DFT results

compound & symmetry & system & functional & remark & result & measured \\
\hline
HoPd2Sn & Fm-3m & (111) surface & r²SCAN & - & surface energy 1.29 J/m² & - \\
TaNi5Te2 & I4/mmm & (001) surface, no spin & r²SCAN+rVV10 & - & surface energy 0.21 J/m² & - \\
intermetallic LaMgGa & P-62m & - & r²SCAN & - & formation energy -0.55 eV per atom & - \\
tetragonal yttrium oxide fluoride & - & - & an estimate of Ce³⁺'s light (r²SCAN+U ΔSCF and a learned potential's force constants) & - & estimated Stokes shift of Ce³⁺ 0.12 eV; estimated width of each of Ce³⁺'s two emission bands at 300 K 150 meV & - \\
intermetallic TiAu & Cmcm & - & r²SCAN & - & density 11.76 g/cm³; energy above competing phases 92 meV/atom; cohesive energy 4.44 eV/atom; states at Fermi level 0.74 per eV per atom & - \\
intermetallic Ni3Cd2Al2 & I4/mmm & - & r²SCAN & - & bulk modulus 122 GPa & - \\
Bi3Mo4As3Te8 & P3 & - & HSE06 & - & theoretical band gap 0.74 eV & - \\
gallium sesquioxide & R-3m & (0001) surface & band alignment in G0W0 (on r²SCAN's bands) & - & ionisation energy by G0W0 10.00 eV; electron affinity by G0W0 at the most stable face 6.85 eV & Ga2O3 (β): electron affinity = 4 eV (bulk) \\
ordered BaGe0.5Si1.5 & Pnma & - & r²SCAN & - & volume 29.7 Å³ per atom & - \\
AgVO3 & Cmcm & - & HSE06 & - & theoretical band gap 3.18 eV & - \\
intermetallic La4Rh3Pt9 & Pm-3m & - & r²SCAN & the magnetic order is undecided & net magnetic moment 0.17 μB per atom & - \\
In12Tl2Mg5Si5As4P20 & I-4 & - & G0W0 with spin-orbit coupling & - & theoretical band gap 0.93 eV & - \\
intermetallic Y4NiAu3Pb4 & P-43m & neutral vacancy on the Pb sublattice (V(Pb)), Pb-rich & r²SCAN & - & formation energy 2.84 eV & - \\
hafnium telluride (Hf4Te3) & I4/mmm & - & r²SCAN+rVV10 & - & formation energy -0.60 eV per atom & - \\
Nb16CsSi4Te16 & P4/m & - & r²SCAN+rVV10 & - & volume 28.2 Å³ per atom & - \\
intermetallic CuCd3 & P6_3/mmc & - & r²SCAN+rVV10 & - & formation energy 0.04 eV per atom & - \\